First-principles data

Compound; Symmetry; System; Theory; Remark; Result; expt.
GeSi2; Imm2; +1.6% biaxial strain in the (001) plane, other dimensions held; DFT (PBEsol); -; "mean NN distance 2.392 Å; smallest first-neighbour distance of silicon 2.375 Å; distance from Si to its farthest first-shell neighbor 2.426 Å"; -
wurtzite copper(I) iodide; -; -; HSE06 hybrid DFT; -; calculated band gap 2.7 eV; CuI (F-43m): band gap = 3.0 eV
Be3B2O6; P42/mnm; -2% uniaxial strain along [100]; DFT (PBEsol); -; atomic volume 7 Å3/atom; -
zinc-blende InSb; F-43m; +3% biaxial strain in the (001) plane, other dimensions held; DFT (PBEsol); "doubtful: differences from other cells or methods may come from unequal k-meshes, smearings or other settings; without LO-TO splitting"; highest phonon wavenumber at q = 0 (without LO–TO splitting) 160 cm^-1; unstrained InSb (F-43m): highest zone-centre phonon = 184.8 cm⁻¹
GeSiO4; Cmmm; +0.5% uniaxial strain along [100]; DFT (PBE); -; "lowest optical phonon frequency at Γ (imaginary shown as negative) 186.2 cm^-1; mean electronic dielectric constant ε∞ 3.946"; -
Al2AgTi; Fm-3m; -; LDA (VWN); -; magnetic moment per atom 0.0 Bohr magnetons per atom; -
WNbTa2O8; Imm2; +1.6% biaxial strain in the (001) plane, other dimensions held; r2SCAN meta-GGA; doubtful: the cells may differ in a second way, such as a distortion that only some of them made, so their differences needn't come from the stated change; DOS near EF (about ±0.4 eV) 0.386 states/eV per atom; -
Ti8Si5Ge3; P2/m; +4.5% biaxial strain in the (001) plane, other dimensions held; DFT (PBEsol); -; "DOS near EF (about ±0.4 eV) 0.660 states/eV per atom; E(ε) − E(0) 47.46 meV atom⁻¹; ⟨σ∥⟩ (tension positive) 10.21 GPa"; -
TaC (tantalum carbide); P-62m; on the lattice of TaN; DFT (PBEsol); -; "mean NN distance 2.116 Å; average of the 5 shortest interatomic distances from the C site 2.130 Å"; -
Ga3InP4; Amm2; on the lattice of InGa3As4; PBE+D3; -; calculated minimum direct band gap 0.185 eV; -
InScMn2O6; P-3m1; -3.6% biaxial strain in the (0001) plane; LAK; doubtful; "DOS near EF (about ±0.2 eV) 0.150 states/eV per atom; DOS spin polarization near EF 95.36 %"; -
Li4PCl; R-3m; -1.5% biaxial strain in the (0001) plane; PET-OMat-S (machine-learned potential); -; "E(ε) − E(0) 2.135 meV atom⁻¹; ⟨σ∥⟩ (tension positive) -1.283 GPa"; -